Compound  Space group  System  Functional  Volume [Å³/atom]  observed
Fe₄Al₃Si  I4/mmm  -  DFT (r2SCAN)  12  -
V₄O₉  Pnma  -  DFT (r2SCAN)  12  volume 11.76 Å³/atom (diffraction)
Zr₃ZnN  Cmcm  -  DFT (r2SCAN)  17  -
CaMg₂P₂  P3̄m1  -  DFT (r2SCAN)  22  -
fergusonite LaNbO4  C2/c  -  DFT (r2SCAN)  14  volume 13.85 Å³/atom (diffraction)
V2Cu3Sb4  P63/mmc  -  DFT (r2SCAN)  19  -
ordered CuIn₀.₅Ga₀.₅Te₂  I4̄  -  DFT (r2SCAN)  29  -
Ge₃Te₂I₂  R3̄m  -  r2SCAN+rVV10  30  -
Bi₇Ta₃O₁₈  P1  -  DFT (r2SCAN)  15  volume 14.47 Å³/atom (293 K, diffraction)
SrBi2W4O16  C2/c  -  r2SCAN+rVV10  13  -
CsVOF3  Pbam  -  DFT (r2SCAN)  17  volume 17.16 Å³/atom (150 K, diffraction)
zinc-blende AlP  F4̄3m  -  DFT (r2SCAN)  21  -
BiInTe  P2₁/m  -  r2SCAN+rVV10  34  -
CsAsTeO6  Imma  -  DFT (r2SCAN)  13  -
distorted antiperovskite Ca₃AsN  -  -  DFT (r2SCAN)  21  volume 21.54 Å³/atom (diffraction)
EuHfF₇  P2₁  -  r2SCAN+rVV10  16  -
ScTiO  P4/nmm  -  DFT (r2SCAN)  13  -
SrPd₅  P6/mmm  -  r2SCAN+rVV10  18  volume 18.66 Å³/atom (diffraction)
Ca[B(OH)₄]₂·2H₂O  P2/c  -  r2SCAN+rVV10  8  volume 8.27 Å³/atom (diffraction)
K2LiInF6  Fm-3m  -  DFT (r2SCAN)  14  -
Ba₃Sb₂O  Pbam  -  DFT (r2SCAN)  34  volume 33.35 Å³/atom (293 K, diffraction)
Ba2NiZn  P63/mmc  -  r2SCAN+rVV10  35  -
Hf₂CoCuGe₂  Pmc2₁  without spin polarization  DFT (r2SCAN)  15  -
α-MgSO₄  -  -  DFT (r2SCAN)  11  volume 11.03 Å³/atom (300 K, diffraction)